With rSCAN, we obtain for CdGeO3 in R-3c, no. 167 (5 GPa) a V/N of 10 Å3/atom. Experimentally, CdGeO3 (C2/c) at ambient pressure has a volume of 13.41 Å³/atom (diffraction).

Calculations on Cu2SnTe3 in Cmc21, no. 36 with PBEsol yield a V/N of 28 Å3/atom.

Calculations on Cl6OSTi in P-1, no. 2 with LDA yield a calculated band-gap energy of 2.2 eV.

With r2SCAN, we obtain for As3B2In2N in Amm2, no. 38 a density of electronic states g(E) within roughly 0.2 eV on either side of the Fermi level of 0.398 states/eV per atom.